Task: estimate the HSE12+SOC result for rhombohedral Ge5S2Se2Te (11-20) (R3m) (3.9 Å film).
Answer: calculated electronic band gap 1.7 eV

Q: What does MACE-MPA-0 (machine-learned potential) give for trigonal TaTi2SiC4 (11-20) (P3m1) (4.9 Å film)?
A: The γ_surf is 1.9 J/m2.

Task: estimate the r²SCAN result for tetragonal Fr4OCl2 (100) (I4/mmm) (14.5 Å film).
Answer: γ_surf 0.1 J/m2

Q: What does evGW0@r2SCAN give for orthorhombic Cu3AsS4?
A: The calculated largest energy gap near the Fermi level is 0.700 eV and the calculated energy separation between the highest filled and lowest empty states is 0.285 eV.
When Cu3AsS4 (Pmn21) is measured, the band gap is 1.24 eV.

Q: What does vdW-DF2 give for a neutral Ni-on-Cu antisite in orthorhombic Ni5CuGe2 (Pbam) (32-atom cell)?
A: The density of states N(E) averaged over approximately E_F ± 0.4 eV is 0.487 states/eV per atom.

Task: estimate the optB86b-vdW result for rhombohedral BaSrNCl (11-20) (R3m) (15.7 Å film).
Answer: ionisation energy 2.7 eV

Q: What does BLYP give for Sr substituting for Nb in A15 Nb3Sn (Pm-3n) (1 in 24) (remark: doubtful: it includes the strain energy of another functional's geometry)?
A: The substitutional energy is 2.0 eV.

Task: estimate the GGA-PBEsol result for tetragonal CaMgCu (100) (P4/nmm) (8.5 Å film).
Answer: γ_surf 0.8 J/m2

Q: What does LDA give for a neutral N vacancy (site 3 of 4) in KCN4HO5 (Cc) (24-atom cell, from the pure elements) (remark: doubtful: it includes the strain energy of another functional's geometry)?
A: The formation energy E_f is 2.6 eV.

Task: estimate the r²SCAN result for a neutral Cu vacancy in rhombohedral Cu2Ni3Ge2 (R-3m) (28-atom cell).
Answer: mean outward relaxation of the nearest neighbours around the defect 0.025 angstrom and max. displacement of host atoms 0.289 angstrom

Task: estimate the GGA-PBEsol result for orthorhombic AgCuIn2Sn2S8 (Imm2).
Answer: lattice parameter a 7.485 angstrom, unit cell dimension b 7.513 angstrom and lattice parameter c 10.59 angstrom

Task: estimate the BLYP result for Ca2Pd2Bi (C2/c) (remark: doubtful: it includes the strain energy of another functional's geometry).
Answer: formation energy -0.8 eV per atom